Calculated properties

Task: estimate the B3LYP result for spinel LiTi2O4 in Fd-3m.
Answer: average volume per atom 10.9 Å³ per atom
Measurements on LiTi2O4 (Fd-3m) find a volume of 10.55 Å³/atom (diffraction).